Task: estimate the SCAN result for IrPdNi2Si4 (space group Pm) (+2% biaxial strain in the (010) plane, other dimensions held).
Answer: average DOS within approximately ±0.2 eV of the Fermi level 0.271 states/eV per atom

Q: What does PBE+D3(BJ) give for ZrPCl (space group P3m1) (-2.4% biaxial strain in the (0001) plane)?
A: The elastic strain energy is 11.78 meV per atom and the average in-plane stress (tensile positive) is -3.295 GPa.

Q: What does PBEsol give for rhombohedral ordered Ge₀.₅Si₂.₅N₄ (space group R3̄m) ((0001) plane strained biaxially by -2%) (remark: without LO-TO splitting)?
A: The highest phonon wavenumber at q = 0 (without LO–TO splitting) is 980 1/cm.

Q: What does PBE give for CdZnO2 (space group P3m1)?
A: The cell volume per atom is 14.5 Å³ per atom.

Q: What does PET-MAD-S 1.6 (machine-learned potential) give for cubic SnCsBr₃ (space group Pm3̄m) ((111) plane strained biaxially by +2.4%)?
A: The elastic strain energy is 3.564 meV per atom and the average in-plane stress (tensile positive) is 0.609 GPa.

Task: estimate the LDA result for rhombohedral ordered Ga₀.₅Al₀.₅N (space group R3̄m) ((0001) plane strained biaxially by -2%).
Answer: computed Eg (direct) 3.057 eV

Q: What does r2SCAN give for GaAlO3 (space group R-3c) (on the lattice of InAlO3)?
A: The computed Eg (direct) is 2.502 eV.
Experiment gives GaAlO3 (alloy, R-3c) a band gap of 6.45 eV (film, XPS energy-loss onset).

Task: estimate the r2SCAN result for BiVS4 (space group P-6m2).
Answer: average DOS within approximately ±0.2 eV of the Fermi level 0.511 states/eV per atom, spin polarisation in the vicinity of the Fermi level 18.47 % and largest local magnetic moment (spin contribution) 1.179 μB

Q: What does r²SCAN+rVV10 give for a sheet of Pb₃CaI₈ (biaxially strained in plane by +0.75%)?
A: The computed Eg is 3.13 eV.

Task: estimate the PET-OMat-S (machine-learned potential) result for orthorhombic ordered Sb₂S₁.₅Te₁.₅ (space group Immm) (pressure: 8 GPa).
Answer: cell volume per atom 24.0 Å³ per atom

Q: What does r2SCAN give for SnGeO4 (space group P-421m)?
A: The computed Eg (direct) is 1.778 eV.

Q: What does PBEsol give for hexagonal ZrSiC₂ (space group P6₃mc) ((0001) in-plane biaxial strain of +2.4%, no out-of-plane cell relaxation)?
A: The computed Eg (direct) is 0.932 eV.

Q: What does PBEsol give for cubic AgBa₂Sb (space group Fm3̄m) ((001) in-plane biaxial strain of +3%, no out-of-plane cell relaxation)?
A: The avg. NN distance rNN is 3.626 Å, the minimum first-shell distance around Sb is 3.626 Å and the longest center-to-vertex distance in the Sb coordination polyhedron is 3.626 Å.

Q: What does SevenNet-l3i5 (machine-learned potential) give for tetragonal CuMg₄O₅ (space group I4/mmm)?
A: The enthalpy of formation is -2.24 eV per atom.

Q: What does PET-OMAD-S (machine-learned potential) give for tetragonal Al₆WTi (space group P4/mmm) ((001) plane strained biaxially by -1.6%) (remark: without LO-TO splitting)?
A: The highest phonon wavenumber at q = 0 (without LO–TO splitting) is 387 1/cm.

Q: What does RPBE give for monoclinic Ti₂Ag₅F₁₃ (space group C2/m) ((001) in-plane biaxial strain of +1.5%, no out-of-plane cell relaxation) (remark: doubtful)?
A: The electron effective mass is 3.05 m₀.